crystal, space group, system, functional, remark, result, observed
K2SnBr6 (potassium hexabromostannate(IV)), P21/c, "biaxially strained by -1.5% in the (001) plane, cell otherwise fixed", r²SCAN, doubtful, hole effective mass (harmonic mean over directions) 3.149 mₑ, -
SnSiO4, F222, -2% biaxial strain in the (001) plane, GGA-PBE, doubtful, hole effective mass (harmonic mean over directions) 2.676 mₑ, -
LiAg7O4, C2/m, -, PBE+D3(BJ), -, hole effective mass (harmonic mean over directions) 0.474 mₑ, -
Ga3Al3AsP5, P1, under an applied pressure of 2 GPa, DFT-LDA, -, hole effective mass (harmonic mean over directions) 0.264 mₑ, -
Pb2ZrSnO6, P4mm, -, DFT-LDA, -, hole effective mass (harmonic mean over directions) 0.626 mₑ, -
CdZnSiO4, Imma, -, GGA-PBE, -, hole effective mass (harmonic mean over directions) 1.037 mₑ, -
MoSeS (molybdenum sulfoselenide), C2/m, +2% isotropic strain within the (100) plane, DFT-LDA, -, hole effective mass (harmonic mean over directions) 0.762 mₑ; strain energy per atom 11.70 meV per atom; mean in-plane normal stress in the tension-positive convention 4.955 GPa, -
ordered LiTa0.5Nb0.5O3, R3, -, r²SCAN, -, hole effective mass (harmonic mean over directions) 1.865 mₑ, -
Ge2HfN4, Pm, -, GGA-PBEsol, doubtful, hole effective mass (harmonic mean over directions) 1.326 mₑ, -
vacancy-ordered double perovskite cesium hexachlorotellurate(IV), Fm-3m, +2% isotropic strain within the (001) plane, GGA-PBEsol, doubtful, hole effective mass (harmonic mean over directions) 2.272 mₑ, -
Al3PAs2, Imm2, cell parameters taken from Ga3PAs2, PBE+D4, -, hole effective mass (harmonic mean over directions) 0.265 mₑ, -
cubic cesium calcium tribromide, -, -, DFT-LDA, -, hole effective mass (harmonic mean over directions) 1.316 mₑ, -
wurtzite aluminium nitride, -, "under uniaxial strain of +3% in the [11-20] direction, other dimensions fixed", r²SCAN, -, hole effective mass (harmonic mean over directions) 0.668 mₑ; strain energy per atom 11.28 meV per atom; stress along the uniaxial loading direction (positive for tension) 11.49 GPa, -
InGa2N3, P3m1, under +6.75% shear between [11-20] and [0001], GGA-PBEsol, doubtful: the gap is so narrow that the bands may be inverted, hole effective mass (harmonic mean over directions) 0.266 mₑ, -
ordered YSc0.5In0.5N2, Pmmm, under +6.75% shear between [100] and [010], GGA-PBEsol, -, hole effective mass (harmonic mean over directions) 0.309 mₑ, -
Al5InGa2Sb2As6, Pm, -, GGA-PBEsol, -, hole effective mass (harmonic mean over directions) 0.287 mₑ, -
ordered Cd0.5Zn0.5SnO3, R3, -, DFT-LDA, -, hole effective mass (harmonic mean over directions) 2.448 mₑ, -
ordered GaP0.5As0.5, Pmn21, +1% isotropic strain within the (001) plane, r²SCAN, -, hole effective mass (harmonic mean over directions) 0.197 mₑ; strain energy per atom 1.779 meV per atom; mean in-plane normal stress in the tension-positive convention 1.320 GPa, -
ordered W0.5Mo0.5S0.5TeSe0.5, Pmn21, +1.2% isotropic strain within the (010) plane, PBE+D3(BJ), -, hole effective mass (harmonic mean over directions) 1.006 mₑ; strain energy per atom 3.461 meV per atom; mean in-plane normal stress in the tension-positive convention 2.279 GPa, -
Cd2InAlO5, P63/mmc, -, GGA-PBEsol, -, hole effective mass (harmonic mean over directions) 3.499 mₑ, -
KScHf2O6, Amm2, under an applied pressure of 10 GPa, GLLB-SC, -, hole effective mass (harmonic mean over directions) 1.743 mₑ, -
Ba3B2As4, P212121, "biaxially strained by +2% in the (010) plane, cell otherwise fixed", GGA-PBE, -, hole effective mass (harmonic mean over directions) 1.526 mₑ, -
Te2MoO9, Cmmm, -, GGA-PBEsol, doubtful, hole effective mass (harmonic mean over directions) 1.556 mₑ, -
ordered PbGeSeTe0.5S0.5, Pm, -, GGA-PBE, -, hole effective mass (harmonic mean over directions) 0.348 mₑ, -
CuAu-ordered Al0.5In0.5As, -, under uniaxial strain of +1.6% in the [110] direction, PBEsol+D3, -, hole effective mass (harmonic mean over directions) 0.118 mₑ; strain energy per atom 1.138 meV per atom; stress along the uniaxial loading direction (positive for tension) 0.952 GPa, -
GaInAl2N4, P4/mmm, -, revPBE, doubtful, hole effective mass (harmonic mean over directions) 0.461 mₑ, -
ordered Cd0.5Zn0.5S, P63mc, -, GGA-PBEsol, -, hole effective mass (harmonic mean over directions) 0.374 mₑ, -
2H-tungsten(IV) selenide, P63/mmc, -, optB88-vdW, -, hole effective mass (harmonic mean over directions) 0.898 mₑ; arithmetic mean of the Voigt and Reuss shear moduli 32.15 GPa; polycrystalline Young's modulus (Hill) 78.96 GPa; stiffness matrix element C11 180.7 GPa; stiffness matrix element C12 39.56 GPa, "WSe2 (P63/mmc): Young's modulus = 258.6 GPa (monolayer); WSe2 (monolayer, P63/mmc): hole mass = 0.45 m_e (monolayer, temperature dependence of Shubnikov-de Haas oscillation amplitude)"
AlTaC2, P63mc, -, r²SCAN, -, hole effective mass (harmonic mean over directions) 0.699 mₑ, -
ordered Hf0.5Zr0.25Ti0.25O2, Pm, "biaxially strained by +4.5% in the (010) plane, cell otherwise fixed", GGA-PBE, -, hole effective mass (harmonic mean over directions) 1.365 mₑ, -
ordered GaTe0.5Se0.25S0.25, P3m1, -, PBE+D3(BJ), doubtful: the gap is so narrow that the bands may be inverted, hole effective mass (harmonic mean over directions) 0.235 mₑ, -
CsNa2CuSe2, P4mm, -, DFT-LDA, -, hole effective mass (harmonic mean over directions) 0.971 mₑ, -